Computed values

## spinel MnFe₂O₄
PBE results
lattice constant a: 8.450 Å
density: 5.079 g/cm³
mean distance to the nearest neighbour: 1.952 Å
shortest distance from Mn to its first shell of neighbours: 1.905 Å
longest distance from Mn to its first shell of neighbours: 1.905 Å
measured: a = 8.515 Å (spinel, coexisting with wustite, quenched from 1000 C), density 5 g/cm³ (spinel, X-ray density)

## LiMgMnF6 (C2/c)
PBE+U results
lattice constant a: 5.166 Å
lattice constant b: 8.543 Å
lattice constant c: 9.030 Å
β of the conventional cell: 91.40 °

## 1T-HfSe₂ (P3̄m1), biaxially strained by +1.5% in the (0001) plane
PBE+D3(BJ) results
lattice constant a: 3.771 Å
lattice constant c: 6.030 Å
density: 7.523 g/cm³
mean distance to the nearest neighbour: 2.680 Å
shortest distance from Hf to its first shell of neighbours: 2.680 Å
longest distance from Hf to its first shell of neighbours: 2.680 Å
measured: unstrained HfSe2 (CdI2 type, P-3m1): a = 3.748 Å; unstrained HfSe2 (P-3m1): density 7.46 g/cm³

## rhombohedral K₄ZnAsP (R3m), +1.5% axial strain in the [112̄0] direction
r2SCAN results
lattice constant a: 5.687 Å
lattice constant c: 26.43 Å
density: 2.184 g/cm³
mean distance to the nearest neighbour: 2.858 Å
shortest distance from Zn to its first shell of neighbours: 2.192 Å
longest distance from Zn to its first shell of neighbours: 2.289 Å

## trigonal Al₂InGa₃Sb₆ (P31m), biaxially strained by +2.4% in the (0001) plane
PBEsol results
lattice constant a: 7.746 Å
lattice constant c: 7.128 Å
density: 4.969 g/cm³
mean distance to the nearest neighbour: 2.692 Å
shortest distance from Sb to its first shell of neighbours: 2.670 Å
longest distance from Sb to its first shell of neighbours: 2.835 Å

## cubic Ta (Im3̄m)
PBEsol results
lattice constant a: 3.281 Å
density: 17.02 g/cm³
mean distance to the nearest neighbour: 2.841 Å
measured: a = 3.303 Å (bcc, 85 K, powder X-ray diffraction), density 16.6 g/cm³ (bulk)

## Ti3Nb2N5 (R-3m), -2.4% biaxial strain in the (10-10) plane
PBE results
lattice constant a: 3.067 Å
lattice constant c: 36.85 Å
density: 6.780 g/cm³
mean distance to the nearest neighbour: 2.119 Å
shortest distance from Nb to its first shell of neighbours: 2.170 Å
longest distance from Nb to its first shell of neighbours: 2.190 Å

## trigonal Sn₂CSi (P3m1), +2.4% axial strain in the [0001] direction
PBE results
lattice constant a: 3.890 Å
lattice constant c: 6.758 Å
density: 5.204 g/cm³
mean distance to the nearest neighbour: 2.342 Å
shortest distance from Si to its first shell of neighbours: 2.529 Å
longest distance from Si to its first shell of neighbours: 2.680 Å